DFT results

Tl2TiF6(11-20) surface (space group P-3m1), 11.8 Å slab by HSE03 => calculated smallest direct gap 4.722 eV
MgO (magnesium oxide) (space group F-43m) by DFT (PBEsol) => volume 12.0 A^3/atom; vs experiment: MgO (Fm-3m): volume = 9.34 Å³/atom (diffraction)
MoMn(010) surface (space group Cmmm), 4.2 Å slab by WC => N(E) within ~0.2 eV of EF 1.411 states/eV per atom, spin polarization near the Fermi level 3.83 %, maximum atom-resolved spin moment 1.528 Bohr magnetons
Co2PtAl(110) surface (space group Pmmm), 8.5 Å slab by EAM (force field) => surface energy γ 1.90 J/m2
Hf4CN(100) surface (space group Cmmm), 3.8 Å slab by DFT (PBE) => workfunction 3.88 eV
MnGa (space group P213), (001) surface, 4.7 Å film by DFT (PBEsol) => workfunction 4.58 eV
B2 CoAl (space group Pm-3m), Ni substituting for Co, 6.25% Ni by DFT (PBEsol) => unit-cell parameter a 2.826 Å, average distance from the dopant site to its 8 nearest neighbors 2.461 Å, ΔV/V (per-atom volumes) 0.351 %
CaMgGe2Si2 (space group R3m), C(i)×, relative to the pure elements, supercell of 24 atoms by DFT-LDA (remark: doubtful: it includes the strain energy of another functional's geometry) => energy of formation 1.91 eV